Calculated properties

Experiment gives C8H6CrO4 (P-1) a volume of 11.65 Å³/atom (137 K, diffraction).
Task: estimate the r2SCAN+rVV10 result for C8H6CrO4 (space group P-1).
Answer: volume 10.9 Å³ per atom

Q: What does r2SCAN give for Ta3Rh3Cu4 (space group P3m1, no. 156)?
A: The volume is 14.5 Å³ per atom.

Task: estimate the MACE-MPA-0 (machine-learned potential) result for Ge7Si6C3 (space group R3m).
Answer: bulk modulus 90 GPa

Q: What does LDA+SOC give for Au2Se (space group Pn-3m, no. 224)?
A: The hole mass (harmonic mean over directions) is 0.562 m_e.